Computed values

Within HSE06 hybrid DFT, TlMgHgNbO<sub>6</sub> (space group R3) is found to have a calculated smallest valence-to-conduction band separation at the same k-point of 2.56 eV and a calculated E<sub>g</sub> (with SOC) of 2.51 eV. Ca2GeS3 (space group P-3m1) was studied in r2SCAN+rVV10, where its calculated smallest valence-to-conduction band separation at the same k-point equals 2.11 eV. Within HSE06 hybrid DFT, praseodymium copper oxide (PrCuO<sub>2</sub>) (space group P6<sub>3</sub>/mmc) (remark: 4f levels left out) is found to have a calculated smallest valence-to-conduction band separation at the same k-point of 3.82 eV. Within HSE06 hybrid DFT, NaLiMgSnSe4 (space group P21) is found to have a calculated smallest valence-to-conduction band separation at the same k-point of 2.78 eV and a calculated E<sub>g</sub> (with SOC) of 2.68 eV. tantalum vanadium nitride (Ta<sub>2</sub>VN<sub>5</sub>) (space group Cmcm) was studied in HSE06 hybrid DFT, where its calculated smallest valence-to-conduction band separation at the same k-point equals 1.52 eV. Within HSE06 hybrid DFT, Cs6SbTe5O11F7 (space group P-1) is found to have a calculated smallest valence-to-conduction band separation at the same k-point of 4.96 eV and a calculated E<sub>g</sub> (with SOC) of 4.85 eV. Within HSE06 hybrid DFT, Y4PoTe5 (space group F222) is found to have a calculated smallest valence-to-conduction band separation at the same k-point of 1.05 eV and a calculated E<sub>g</sub> (with SOC) of 0.56 eV. Ba2Nb2O7 (space group Cmc21) was studied in HSE06 hybrid DFT, where its calculated smallest valence-to-conduction band separation at the same k-point equals 4.18 eV. BaAgZrSbO<sub>6</sub> (space group P4/nmm) was studied in HSE06 hybrid DFT, where its calculated smallest valence-to-conduction band separation at the same k-point equals 4.30 eV. BeF2 (space group C2/m) was studied in HSE06 hybrid DFT, where its calculated smallest valence-to-conduction band separation at the same k-point equals 10.57 eV. Within HSE06 hybrid DFT, HfGeTe<sub>4</sub> (space group Cmc2<sub>1</sub>) is found to have a calculated smallest valence-to-conduction band separation at the same k-point of 0.87 eV and a calculated E<sub>g</sub> (with SOC) of 0.65 eV. Experimentally, HfGeTe4 (Cmc21) has a band gap of 0.6 eV (UV-vis-NIR absorption). SbP8 (space group P-1) was studied in r2SCAN+rVV10, where its calculated smallest valence-to-conduction band separation at the same k-point equals 0.36 eV and its calculated E<sub>g</sub> (with SOC) equals 0.36 eV. Within HSE06 hybrid DFT, bismuth osmium selenide (BiOsSe) (space group P2<sub>1</sub>/c) is found to have a calculated smallest valence-to-conduction band separation at the same k-point of 1.44 eV and a calculated E<sub>g</sub> (with SOC) of 1.05 eV. Na<sub>9</sub>Al<sub>3</sub>Sb<sub>2</sub>As<sub>4</sub> (space group Ibam) was studied in HSE06 hybrid DFT, where its calculated smallest valence-to-conduction band separation at the same k-point equals 1.63 eV and its calculated E<sub>g</sub> (with SOC) equals 1.53 eV. K<sub>4</sub>YSb<sub>3</sub>Te<sub>8</sub> (space group R-3m) was studied in HSE06 hybrid DFT, where its calculated smallest valence-to-conduction band separation at the same k-point equals 1.46 eV and its calculated E<sub>g</sub> (with SOC) equals 1.05 eV. β-Ca2SiO4 (space group P21/c) was studied in HSE06 hybrid DFT, where its calculated smallest valence-to-conduction band separation at the same k-point equals 6.65 eV.